Simulation summary

At the r2SCAN level, SbF5 in I4/m shows a formation energy of -2.40 eV/atom.
According to r²SCAN+rVV10, InHf3C2 in #194 has a ρ_calc of 11.84 g/cm³, an E_hull (compound itself excluded from the hull) of -9 meV atom⁻¹, a cohesion energy of 7.32 eV/atom and a DOS at the Fermi level of 0.23 per eV per atom.
At the r²SCAN+rVV10, for the best-conducting or the mean polarisation level, Sn2Ag2Sr in #139 shows a lowest plasmon energy ħω_p (highest-conductivity or averaged polarization) of 11.76 eV.
According to r²SCAN+rVV10, strontium hexaborate in #1 has a ρ_calc of 2.87 g/cm³ and a cohesion energy of 6.73 eV/atom.
According to r2SCAN, CaMgNi4 in F-43m has a magnetic moment of 0.23 Bohr magnetons per atom.
According to r²SCAN+rVV10, MgY3N in #221 has a theoretical band gap of 0.00 eV.
At the r²SCAN+rVV10 level, PtCa3N in #63 shows a theoretical band gap of 0.00 eV.
At the phonons alone in PBEsol, at 300 K level, Al3CuLa in #107 shows an electron mean free path at 300 K of 16.6 nm.
According to r²SCAN+rVV10, AuKS5 in #72 has a formation energy of -0.40 eV/atom.
At the r2SCAN level, Sn3Ra in #194 shows a r2SCAN resistivity of a square wire of width 8 nm at 300 K of 24.5 μΩ-cm.
According to r2SCAN, K2Dy3O10B3 in #8 has a formation energy of -3.07 eV/atom.
At the r²SCAN+rVV10 level, β-bismuth monoiodide shows an effective hole mass m_h* along the direction of largest mass of 0.72 m_e, a separation ΔE between the top valence band and the next lower band at the hole band edge of 0.47 eV, a smallest splitting between the lowest and next conduction bands near the conduction band minimum of 0.21 eV, a smallest energy separation to the next band among states near the valence band maximum of 0.36 eV and a mean effective mass m* of the heavier charge carrier of 0.50 m_e.
According to the Bethe-Salpeter equation (on r²SCAN's bands, from HSE06's gap), double perovskite ReSr2LiO6 in #87 (gap: HSE06) has an excitation energy of the lowest bright exciton (using the HSE06 band gap) of 2.69 eV.
According to r2SCAN, Nb3B3C in #63 has a TD-DFT reflectivity R at λ = 58.4 nm of 34.2 %, a TD-DFT reflectivity R at λ = 30.4 nm of 3.17 %, a TDDFT absorption depth at 58.4 nm of 7.2 nm and a TDDFT absorption depth at 30.4 nm of 7.2 nm.
At the r²SCAN+rVV10 with independent particles and HSE06's gap level, AuKS2 in #127 shows a high-frequency dielectric constant ε_∞ in the independent-particle approximation of 6.46, a polarization-dependent absorption edge shift of 0.00 eV, a theoretical maximum solar cell efficiency for a film 500 nm thick of 8.6 % and a linear absorption coefficient at a wavelength of 589 nm of 0.00 per μm.
According to r²SCAN+rVV10, TiBe2N2 in #164 has an average volume per atom of 7.6 Å3/atom.
When GeSe (Pnma) is measured, the band gap is 1.16 eV (orthorhombic). According to HSE06, alpha-germanium monoselenide has a theoretical band gap of 1.36 eV.
According to r²SCAN+rVV10 with independent particles and r²SCAN+rVV10's gap, where absorption reaches 1 per μm, SrNa4Sb2 in #166 (remark: by direct transitions alone, 0.14 eV above the indirect gap) has a photon energy at α = 1 × 10⁴ cm⁻¹ of 1.44 eV.
At the linear response in PBEsol level, Bi2Nb5 in #139 shows an electron-phonon interaction constant λ of 0.61.
At the PBEsol level, half-Heusler CuMgSb in #216 shows a magnetic moment of 0.00 Bohr magnetons per atom.
According to r2SCAN, NaAsF6 in Cm has an average volume per atom of 15.7 Å3/atom.
According to PBEsol, Li3AlF6 in R-3 has a ρ_calc of 2.79 g/cm³.
At the r²SCAN+D4 level, MoWO6 in #99 shows a ρ_calc of 5.59 g/cm³ and an E_hull (compound itself excluded from the hull) of 40 meV atom⁻¹.
According to r2SCAN, MnOs in Pm-3m has a maximum local moment m_max of 3.26 Bohr magnetons, a μ_0M_s of 1.31 T, an absolute spin polarisation at the Fermi level of 81 % and a FM stabilisation energy against the most favourable competing order of 72 meV per magnetic atom.
At the HSE06 level, BiLi2SbS4 in #8 shows a theoretical band gap of 0.32 eV.
According to G0W0 with spin-orbit coupling, PdLi2H4 in #139 has a theoretical band gap of 3.01 eV.
According to r²SCAN+rVV10, TlTe2 in #139 (wavelength: 633, thickness: 10) has a colour coordinate b* of 17, a chroma √(a*² + b*²) of 18, a fraction of incident solar radiation absorbed by a flat surface of 32 %, a daylight transmittance at a film thickness of 10 nm of 79 %, a width of the photon-energy interval showing hyperbolic behaviour of 2.48 eV and a polarization contrast in reflectance at 633 nm of 60 points.
As measured, CuFeSe2 (P-42c) has a volume of 21.12 Å³/atom (diffraction). At the r²SCAN+rVV10 level, copper iron selenide in #122 shows an average volume per atom of 20.8 Å3/atom.
At the r2SCAN level, IrNa4Ge in #97 shows a theoretical band gap of 0.00 eV.
According to r2SCAN, IrLa in #62 has an average volume per atom of 24.0 Å3/atom.
According to r²SCAN+rVV10, HfOS in P213 has an electron effective mass of 1.23 m_e.
At the HSE06 level, InN2H6F3 in #12 shows a theoretical band gap of 6.18 eV.